DFT results

| Compound | Space group | Case | experimental value | Method | Result |
|---|---|---|---|---|---|
| sulfur(IV) chloride (SCl4) | I-43m | - | - | a learned potential, harmonic, on a structure that the potential relaxed and DFT didn't | lowest optical phonon at Γ (negative if imaginary) by a learned potential 51 cm⁻¹; highest phonon at Γ without the LO shift by a learned potential 456 cm⁻¹; lowest phonon among the waves that double the cell (negative if imaginary) by a learned potential 18 cm⁻¹; most imaginary phonon (negative, or 0 if there is none) by a learned potential 0 cm⁻¹; top of the phonon spectrum by a learned potential 490 cm⁻¹; mean phonon frequency by a learned potential 194 cm⁻¹ |
| Ni2Rb2Cs5F11 | I4mm | - | - | a learned potential, harmonic, on a structure that the potential relaxed and DFT didn't | lowest optical phonon at Γ (negative if imaginary) by a learned potential 18 cm⁻¹; highest phonon at Γ without the LO shift by a learned potential 478 cm⁻¹; lowest phonon among the waves that double the cell (negative if imaginary) by a learned potential 9 cm⁻¹; most imaginary phonon (negative, or 0 if there is none) by a learned potential 0 cm⁻¹; top of the phonon spectrum by a learned potential 492 cm⁻¹; mean phonon frequency by a learned potential 173 cm⁻¹ |
| FeCuLuBaO5 | P4mm | element: Fe | - | PET-OMat, harmonic, on a structure that the potential relaxed and DFT didn't | lowest optical phonon at Γ (negative if imaginary) by a learned potential 74 cm⁻¹; highest phonon at Γ without the LO shift by a learned potential 605 cm⁻¹; lowest phonon among the waves that double the cell (negative if imaginary) by a learned potential -115 cm⁻¹; most imaginary phonon (negative, or 0 if there is none) by a learned potential -115 cm⁻¹; top of the phonon spectrum by a learned potential 661 cm⁻¹ |
| Cr2Al2Bi2O9 | Pbam | - | - | a learned potential, harmonic, on a structure that the potential relaxed and DFT didn't | lowest optical phonon at Γ (negative if imaginary) by a learned potential 53 cm⁻¹; highest phonon at Γ without the LO shift by a learned potential 942 cm⁻¹; lowest phonon among the waves that double the cell (negative if imaginary) by a learned potential 50 cm⁻¹; most imaginary phonon (negative, or 0 if there is none) by a learned potential 0 cm⁻¹; top of the phonon spectrum by a learned potential 951 cm⁻¹; mean phonon frequency by a learned potential 405 cm⁻¹ |
| W2NbKSe6 | P-62m | - | - | PET-MAD, harmonic, on a structure that the potential relaxed and DFT didn't | lowest optical phonon at Γ (negative if imaginary) by a learned potential 67 cm⁻¹; highest phonon at Γ without the LO shift by a learned potential 317 cm⁻¹; lowest phonon among the waves that double the cell (negative if imaginary) by a learned potential 13 cm⁻¹; most imaginary phonon (negative, or 0 if there is none) by a learned potential 0 cm⁻¹; top of the phonon spectrum by a learned potential 317 cm⁻¹; mean phonon frequency by a learned potential 174 cm⁻¹ |
| Nb4Ba3O12 | P4/mmm | - | - | a learned potential, harmonic, on a structure that the potential relaxed and DFT didn't | lowest optical phonon at Γ (negative if imaginary) by a learned potential -102 cm⁻¹; highest phonon at Γ without the LO shift by a learned potential 727 cm⁻¹; lowest phonon among the waves that double the cell (negative if imaginary) by a learned potential 26 cm⁻¹; most imaginary phonon (negative, or 0 if there is none) by a learned potential -102 cm⁻¹; top of the phonon spectrum by a learned potential 828 cm⁻¹ |
| barium monoferrite (BaFe2O4) | Ama2 | - | - | PET-OMat, harmonic (on a structure that the potential relaxed and DFT didn't) | lowest optical phonon at Γ (negative if imaginary) by a learned potential -46 cm⁻¹; highest phonon at Γ without the LO shift by a learned potential 730 cm⁻¹; lowest phonon among the waves that double the cell (negative if imaginary) by a learned potential -2 cm⁻¹; most imaginary phonon (negative, or 0 if there is none) by a learned potential -46 cm⁻¹; top of the phonon spectrum by a learned potential 744 cm⁻¹ |
| TaAgCs2S4 | C2 | - | - | PET-MAD, harmonic, on a structure that the potential relaxed and DFT didn't | lowest optical phonon at Γ (negative if imaginary) by a learned potential 30 cm⁻¹; highest phonon at Γ without the LO shift by a learned potential 424 cm⁻¹; lowest phonon among the waves that double the cell (negative if imaginary) by a learned potential 19 cm⁻¹; most imaginary phonon (negative, or 0 if there is none) by a learned potential 0 cm⁻¹; top of the phonon spectrum by a learned potential 424 cm⁻¹; mean phonon frequency by a learned potential 154 cm⁻¹ |
| Heusler MnNi2Ge | - | - | - | a learned potential, harmonic, on a structure that the potential relaxed and DFT didn't | lowest optical phonon at Γ (negative if imaginary) by a learned potential 147 cm⁻¹; highest phonon at Γ without the LO shift by a learned potential 254 cm⁻¹; lowest phonon among the waves that double the cell (negative if imaginary) by a learned potential 69 cm⁻¹; most imaginary phonon (negative, or 0 if there is none) by a learned potential 0 cm⁻¹; top of the phonon spectrum by a learned potential 271 cm⁻¹; mean phonon frequency by a learned potential 168 cm⁻¹ |
| BiAgOBr2 | P4/nmm | - | - | PET-MAD, harmonic (on a structure that the potential relaxed and DFT didn't) | lowest optical phonon at Γ (negative if imaginary) by a learned potential 25 cm⁻¹; highest phonon at Γ without the LO shift by a learned potential 455 cm⁻¹; lowest phonon among the waves that double the cell (negative if imaginary) by a learned potential 10 cm⁻¹; most imaginary phonon (negative, or 0 if there is none) by a learned potential 0 cm⁻¹; top of the phonon spectrum by a learned potential 461 cm⁻¹; mean phonon frequency by a learned potential 137 cm⁻¹ |
| Gd3AgO6 | P-1 | - | - | PET-OMat, harmonic (on a structure that the potential relaxed and DFT didn't) | lowest optical phonon at Γ (negative if imaginary) by a learned potential 74 cm⁻¹; highest phonon at Γ without the LO shift by a learned potential 569 cm⁻¹; lowest phonon among the waves that double the cell (negative if imaginary) by a learned potential 30 cm⁻¹; most imaginary phonon (negative, or 0 if there is none) by a learned potential 0 cm⁻¹; top of the phonon spectrum by a learned potential 595 cm⁻¹; mean phonon frequency by a learned potential 280 cm⁻¹ |
| Sr2Ge2F | C2/m | - | - | PET-MAD, harmonic, on a structure that the potential relaxed and DFT didn't | lowest optical phonon at Γ (negative if imaginary) by a learned potential 67 cm⁻¹; highest phonon at Γ without the LO shift by a learned potential 277 cm⁻¹; lowest phonon among the waves that double the cell (negative if imaginary) by a learned potential 29 cm⁻¹; most imaginary phonon (negative, or 0 if there is none) by a learned potential 0 cm⁻¹; top of the phonon spectrum by a learned potential 277 cm⁻¹; mean phonon frequency by a learned potential 145 cm⁻¹ |
| AuPdRbCl4 | P21/m | - | - | PET-MAD, harmonic, on a structure that the potential relaxed and DFT didn't | lowest optical phonon at Γ (negative if imaginary) by a learned potential 22 cm⁻¹; highest phonon at Γ without the LO shift by a learned potential 329 cm⁻¹; lowest phonon among the waves that double the cell (negative if imaginary) by a learned potential -7 cm⁻¹; top of the phonon spectrum by a learned potential 331 cm⁻¹ |
| CuSiB6 | Cmce | element: Cu | - | a learned potential, harmonic, on a structure that the potential relaxed and DFT didn't | lowest optical phonon at Γ (negative if imaginary) by a learned potential -34 cm⁻¹; highest phonon at Γ without the LO shift by a learned potential 991 cm⁻¹; lowest phonon among the waves that double the cell (negative if imaginary) by a learned potential -34 cm⁻¹; most imaginary phonon (negative, or 0 if there is none) by a learned potential -34 cm⁻¹; top of the phonon spectrum by a learned potential 991 cm⁻¹ |
| CdLi2Cl4 | C2 | - | - | a learned potential, harmonic, on a structure that the potential relaxed and DFT didn't | lowest optical phonon at Γ (negative if imaginary) by a learned potential 52 cm⁻¹; highest phonon at Γ without the LO shift by a learned potential 433 cm⁻¹; lowest phonon among the waves that double the cell (negative if imaginary) by a learned potential 16 cm⁻¹; most imaginary phonon (negative, or 0 if there is none) by a learned potential 0 cm⁻¹; top of the phonon spectrum by a learned potential 473 cm⁻¹; mean phonon frequency by a learned potential 183 cm⁻¹ |
| NbNS | R-3m | - | - | PET-MAD, harmonic (on a structure that the potential relaxed and DFT didn't) | lowest optical phonon at Γ (negative if imaginary) by a learned potential 103 cm⁻¹; highest phonon at Γ without the LO shift by a learned potential 587 cm⁻¹; lowest phonon among the waves that double the cell (negative if imaginary) by a learned potential 15 cm⁻¹; most imaginary phonon (negative, or 0 if there is none) by a learned potential 0 cm⁻¹; top of the phonon spectrum by a learned potential 648 cm⁻¹; mean phonon frequency by a learned potential 326 cm⁻¹ |
| AlCaCsF6 | F-43m | - | - | PET-MAD, harmonic (on a structure that the potential relaxed and DFT didn't) | lowest optical phonon at Γ (negative if imaginary) by a learned potential 126 cm⁻¹; highest phonon at Γ without the LO shift by a learned potential 538 cm⁻¹; lowest phonon among the waves that double the cell (negative if imaginary) by a learned potential 72 cm⁻¹; most imaginary phonon (negative, or 0 if there is none) by a learned potential 0 cm⁻¹; top of the phonon spectrum by a learned potential 605 cm⁻¹; mean phonon frequency by a learned potential 275 cm⁻¹ |
| LaCoO3 | P-1 | - | LaCoO3 (R-3c): highest zone-centre phonon = 677 cm⁻¹ (Raman) | PET-OMat, harmonic, on a structure that the potential relaxed and DFT didn't | lowest optical phonon at Γ (negative if imaginary) by a learned potential 80 cm⁻¹; highest phonon at Γ without the LO shift by a learned potential 507 cm⁻¹; lowest phonon among the waves that double the cell (negative if imaginary) by a learned potential 69 cm⁻¹; most imaginary phonon (negative, or 0 if there is none) by a learned potential 0 cm⁻¹; top of the phonon spectrum by a learned potential 507 cm⁻¹; mean phonon frequency by a learned potential 270 cm⁻¹ |
| MgK2SiS4 | I-42m | - | - | PET-MAD, harmonic, on a structure that the potential relaxed and DFT didn't | lowest optical phonon at Γ (negative if imaginary) by a learned potential 82 cm⁻¹; highest phonon at Γ without the LO shift by a learned potential 507 cm⁻¹; lowest phonon among the waves that double the cell (negative if imaginary) by a learned potential 49 cm⁻¹; most imaginary phonon (negative, or 0 if there is none) by a learned potential 0 cm⁻¹; top of the phonon spectrum by a learned potential 534 cm⁻¹; mean phonon frequency by a learned potential 222 cm⁻¹ |
| yttrium orthochromite (YCrO3) | Pnma | element: Cr | - | PET-OMat, harmonic (on a structure that the potential relaxed and DFT didn't) | lowest optical phonon at Γ (negative if imaginary) by a learned potential 107 cm⁻¹; highest phonon at Γ without the LO shift by a learned potential 645 cm⁻¹; lowest phonon among the waves that double the cell (negative if imaginary) by a learned potential 81 cm⁻¹; most imaginary phonon (negative, or 0 if there is none) by a learned potential 0 cm⁻¹; top of the phonon spectrum by a learned potential 672 cm⁻¹; mean phonon frequency by a learned potential 353 cm⁻¹ |
| GdLiO2 | Pnma | - | - | a learned potential, harmonic, on a structure that the potential relaxed and DFT didn't | lowest optical phonon at Γ (negative if imaginary) by a learned potential 55 cm⁻¹; highest phonon at Γ without the LO shift by a learned potential 654 cm⁻¹; lowest phonon among the waves that double the cell (negative if imaginary) by a learned potential 36 cm⁻¹; most imaginary phonon (negative, or 0 if there is none) by a learned potential 0 cm⁻¹; top of the phonon spectrum by a learned potential 668 cm⁻¹; mean phonon frequency by a learned potential 326 cm⁻¹ |
| LaGdN6H12 | R-3 | - | - | PET-OMat, harmonic (on a structure that the potential relaxed and DFT didn't) | lowest optical phonon at Γ (negative if imaginary) by a learned potential 31 cm⁻¹; highest phonon at Γ without the LO shift by a learned potential 3409 cm⁻¹; lowest phonon among the waves that double the cell (negative if imaginary) by a learned potential 1 cm⁻¹; most imaginary phonon (negative, or 0 if there is none) by a learned potential 0 cm⁻¹; top of the phonon spectrum by a learned potential 3409 cm⁻¹; mean phonon frequency by a learned potential 1036 cm⁻¹ |
| MnNiAs | P4/nmm | element: Ni | - | PET-OMat, harmonic (on a structure that the potential relaxed and DFT didn't) | lowest optical phonon at Γ (negative if imaginary) by a learned potential 93 cm⁻¹; highest phonon at Γ without the LO shift by a learned potential 268 cm⁻¹; lowest phonon among the waves that double the cell (negative if imaginary) by a learned potential 38 cm⁻¹; most imaginary phonon (negative, or 0 if there is none) by a learned potential 0 cm⁻¹; top of the phonon spectrum by a learned potential 289 cm⁻¹; mean phonon frequency by a learned potential 167 cm⁻¹ |
| Cs2CaFeZr2F14 | Amm2 | element: Fe | - | PET-OMat, harmonic (on a structure that the potential relaxed and DFT didn't) | lowest optical phonon at Γ (negative if imaginary) by a learned potential 29 cm⁻¹; highest phonon at Γ without the LO shift by a learned potential 566 cm⁻¹; lowest phonon among the waves that double the cell (negative if imaginary) by a learned potential -23 cm⁻¹; most imaginary phonon (negative, or 0 if there is none) by a learned potential -23 cm⁻¹; top of the phonon spectrum by a learned potential 576 cm⁻¹ |
| Mg2BaP2 | I4/mmm | element: Ba | - | PET-MAD, harmonic (on a structure that the potential relaxed and DFT didn't) | lowest optical phonon at Γ (negative if imaginary) by a learned potential 60 cm⁻¹; highest phonon at Γ without the LO shift by a learned potential 349 cm⁻¹; lowest phonon among the waves that double the cell (negative if imaginary) by a learned potential 32 cm⁻¹; most imaginary phonon (negative, or 0 if there is none) by a learned potential 0 cm⁻¹; top of the phonon spectrum by a learned potential 392 cm⁻¹; mean phonon frequency by a learned potential 208 cm⁻¹ |
| KNaAl2S4 | I-4 | - | - | PET-MAD, harmonic, on a structure that the potential relaxed and DFT didn't | lowest optical phonon at Γ (negative if imaginary) by a learned potential 79 cm⁻¹; highest phonon at Γ without the LO shift by a learned potential 456 cm⁻¹; lowest phonon among the waves that double the cell (negative if imaginary) by a learned potential -23 cm⁻¹; most imaginary phonon (negative, or 0 if there is none) by a learned potential -23 cm⁻¹; top of the phonon spectrum by a learned potential 526 cm⁻¹ |
| K3P7 | R3m | - | - | PET-MAD, harmonic, on a structure that the potential relaxed and DFT didn't | lowest optical phonon at Γ (negative if imaginary) by a learned potential 51 cm⁻¹; highest phonon at Γ without the LO shift by a learned potential 472 cm⁻¹; lowest phonon among the waves that double the cell (negative if imaginary) by a learned potential -41 cm⁻¹; most imaginary phonon (negative, or 0 if there is none) by a learned potential -41 cm⁻¹; top of the phonon spectrum by a learned potential 473 cm⁻¹ |
| Ir2Ba3O9 | R-3m | - | - | PET-OMat, harmonic, on a structure that the potential relaxed and DFT didn't | lowest optical phonon at Γ (negative if imaginary) by a learned potential -37 cm⁻¹; highest phonon at Γ without the LO shift by a learned potential 711 cm⁻¹; lowest phonon among the waves that double the cell (negative if imaginary) by a learned potential -9 cm⁻¹; most imaginary phonon (negative, or 0 if there is none) by a learned potential -37 cm⁻¹; top of the phonon spectrum by a learned potential 714 cm⁻¹ |
| Ca2BaBr6 | Pbcn | - | - | a learned potential, harmonic, on a structure that the potential relaxed and DFT didn't | lowest optical phonon at Γ (negative if imaginary) by a learned potential 19 cm⁻¹; highest phonon at Γ without the LO shift by a learned potential 262 cm⁻¹; lowest phonon among the waves that double the cell (negative if imaginary) by a learned potential 13 cm⁻¹; most imaginary phonon (negative, or 0 if there is none) by a learned potential 0 cm⁻¹; top of the phonon spectrum by a learned potential 266 cm⁻¹; mean phonon frequency by a learned potential 110 cm⁻¹ |